First-principles data

## HfPbN₂ (#129)
vdW-DF-cx results
mh* (harmonic average over directions): 0.240 m_e

## Cr₂Ti₂N₃ (#139), sheared by +2.25% between the [110] and [001] axes
r²SCAN results
calculated electronic band gap: 0.00 eV

## NbTe4 (P4/mcc)
HSEsol results
calculated electronic band gap: 0.00 eV
observed: band gap 0 eV (metallic, no gap)

## ZrCaN₂ (#122)
r²SCAN results
remark: doubtful: the cell is unstable against strain in DFT
bulk modulus K: 72 GPa

## Au₂Cr (#62)
HSE results
remark: not the ground state
mean atomic volume: 17.4 Å^3/atom

## Ag₃Ru₄W (#139)
r²SCAN results
DOS within ~0.2 eV of EF: 1.183 states/eV per atom
shear modulus (VRH average): 80.96 GPa
VRH Young's modulus: 214.9 GPa
elastic tensor component C11: 301.7 GPa
elastic tensor component C12: 154.8 GPa
elastic tensor component C13: 176.3 GPa

## Ga3AlN3P (Imm2), Cm order with 42% unlike pairs
GGA-PBEsol results
energy relative to the R3m ordering: 22.66 meV per atom

## ReRb₂CsO₄ (#82), -3.6% uniaxial strain parallel to [110]
GGA-PBEsol results
calculated minimum direct band gap: 1.922 eV

## lead(II) metasilicate (PbSiO₃) (#38)
WC results
mh* (harmonic average over directions): 0.338 m_e

## double perovskite ReCdBa₂O₆
GGA-PBEsol results
bulk modulus K: 134 GPa

## HfMnCu₂S₄ (#121)
r2SCAN+rVV10 results
electron effective mass m*: 1.03 m_e

## PbSnSeTe (P4mm), +3% uniaxial strain along [001], other dimensions held
r²SCAN results
calculated minimum direct band gap: 0.247 eV

## FeCoSi (Pnma), -1.2% biaxial strain in the (010) plane
GGA-PBEsol results
remark: doubtful: the cells may be in different spin or electronic states, so their differences needn't come from the stated change
DOS within ~0.4 eV of EF: 1.164 states/eV per atom
spin polarization around the Fermi energy: -16.08 %
maximum local spin moment: 0.566 μ_B
energy relative to the unstrained structure: 0.369 meV per atom
average in-plane normal stress (+ tensile, − compressive): -4.997 GPa

## Ti2CoAl5 (P4/mmm), at 4.5 GPa
DFT-LDA results
remark: doubtful: the smearing may have much effect on the result
maximum local spin moment: 0.000 μ_B

## NbHf₂CrN₄ (#12)
r²SCAN results
DOS within ~0.2 eV of EF: 0.390 states/eV per atom
spin polarization around the Fermi energy: 20.87 %
maximum local spin moment: 2.455 μ_B

## Fe3N (P-6m2)
GGA-PBEsol results
DOS within ~0.2 eV of EF: 1.217 states/eV per atom
average band velocity magnitude at EF: 2.075 10⁵ m/s
spin polarization around the Fermi energy: 37.19 %
maximum local spin moment: 2.082 μ_B
shear modulus (VRH average): 122.0 GPa
VRH Young's modulus: 313.9 GPa
observed: Fe3N (P6322): ordered moment 2.2 μB (powder, for Fe, 4.2 K, time-of-flight neutron diffraction); Fe3N (ε, P6322): shear modulus 78 GPa, Young's modulus 203 GPa